First-principles data

[LAK] dilithium peroxide (LiO) in P-62m, at 9 GPa: volume = 7.5 A^3/atom; vs lab value: LiO (P63/mmc) at ambient pressure: volume 8.47 Å³/atom (diffraction)
[LDA] BGaInP3 in Imm2: volume = 18.0 A^3/atom
[r2SCAN+SOC] double perovskite barium zinc tungstate: volume = 13.4 A^3/atom; vs lab value: volume 13.37 Å³/atom (diffraction)
[r2SCAN+rVV10] VRh3 in Pm-3m: density of states within about 0.4 eV of the Fermi energy = 0.666 states/eV per atom
[WC] Ge2HgNiY in I-4m2: density of states within about 0.2 eV of the Fermi energy = 0.263 states/eV per atom
[LDA] MgScIrCu in F-43m: volume = 15.0 A^3/atom
[r2SCAN] AlAuNb in P63/mmc: ρ_0 × λ (∥ c) = 12.40 10⁻¹⁶ Ω m²
[optB86b-vdW] Pt2SSe2Te in P3m1: calculated electronic band gap = 0.00 eV
[HSE06] PtSe6SnTi in P312: calculated electronic band gap = 0.82 eV
[HSE12s] Au2BaGa2 in I4/mmm: volume = 23.6 A^3/atom
[HSE06] BaScLiSSe2 in Cmcm, +1% biaxial strain in the (100) plane: calculated lowest direct bandgap = 2.413 eV, total energy per atom referenced to zero strain = 1.542 meV/atom, mean biaxial stress (tension positive) = 1.044 GPa
[PET-MAD-S 1.6+D3(BJ) (machine-learned potential)] Li7O6Ta in R3, -2.4% uniaxial strain along [0001]: volume = 8.9 A^3/atom
[HSE06] BaCa3Sr2 in P4/mmm: calculated electronic band gap = 0.00 eV
[HSE06] W2GaC in P63/mmc, at 3 GPa: volume = 13.0 A^3/atom
[RS-DDH] lunar caustic (AgNO3) in R-3c: calculated electronic band gap = 3.75 eV
[r2SCAN+D3(BJ)] HfPt3S6Se2 in P3m1: ΔE_f = -0.83 eV/atom
[HSE06] Ir2RuW in P4/mmm, on the lattice of WRuNi2: calculated electronic band gap = 0.00 eV
[OFR2] O2SbSc2 in I4/mmm: density of states within about 0.2 eV of the Fermi energy = 0.119 states/eV per atom
[PET-OMat-S (machine-learned potential)] MgYCu2Si2 in P-3m1: ΔE_f = -0.46 eV/atom
[r2SCAN] Hg4MgS5SeZn in Cm: ΔE_f = -0.57 eV/atom
[PBEsol] OS2Sr3 in P-3m1 (remark: without LO-TO splitting): highest Γ-point phonon frequency = 331 1/cm
[rVV10] C2BiSbO6 in R3m (remark: doubtful): reciprocal of the direction-averaged inverse hole effective mass = 0.562 m_e
[HSE12s] B2FeMn3 in Fmm2, +1% biaxial strain in the (001) plane: calculated electronic band gap = 0.00 eV
[DD-RSH-CAM] diindium trioxide (In2O3) in R3m: calculated lowest direct bandgap = 3.159 eV; vs lab value: In2O3 (Ia-3): band gap 2.93 eV (single crystal, photoelectron spectroscopy)